DFT results

Crystal	Symmetry	Case	Method	Average volume per atom [Å^3/atom]	experimental value
BaSi7P10	P1	-0.8% biaxial strain in the (001) plane	r²SCAN	20	-
ZnBr2	I-42d	-	GAM	33	ZnBr2 (I41/acd): volume = 29.42 Å³/atom (diffraction)
Al7CoNb2Ti2	#44	-	SevenNet-l3i5 (machine-learned potential)	15	-
B3N2As	#155	-	rVV10	13	-
Ruddlesden-Popper Zr3Ba4S10	#139	-	HSE	26	-
NbScP2	#123	-	GGA-PBEsol	17	-
CrV2TiC4	#160	-	PET-OMat-S (machine-learned potential)	9	-
TlNi3Y2Ge4	#115	-	HSE	17	-